Computed values

* CBrN [No. 129]: HSE06+D3 volume 25.0 Å³/atom
* CaInSn [No. 194]: SevenNet-0 (machine-learned potential) volume 27.6 Å³/atom
* Ni8Zn [I4/mmm], -1% uniaxial strain along [110]: PET-OMat-S (machine-learned potential) volume 11.0 Å³/atom
* ordered In$_{0.75}$Al$_{0.25}$P$_{0.5}$Sb$_{0.5}$ [No. 156]: PET-OMAD-S (machine-learned potential) volume 28.3 Å³/atom
* germanium tetrahydride [No. 51]: rev-vdW-DF2 volume 13.5 Å³/atom
* KO [Cmce], +0.75% uniaxial strain along [100]: DFT (LDA) volume 17.4 Å³/atom; vs expt.: unstrained KO (Cmce): volume 19.10 Å³/atom (diffraction)
* Ta2Ru4CoNi [P4/mmm], -2% uniaxial strain along [001]: DFT (PBEsol) volume 13.4 Å³/atom
* Eu6Ag16C [Im-3m]: PBE+U volume 22.5 Å³/atom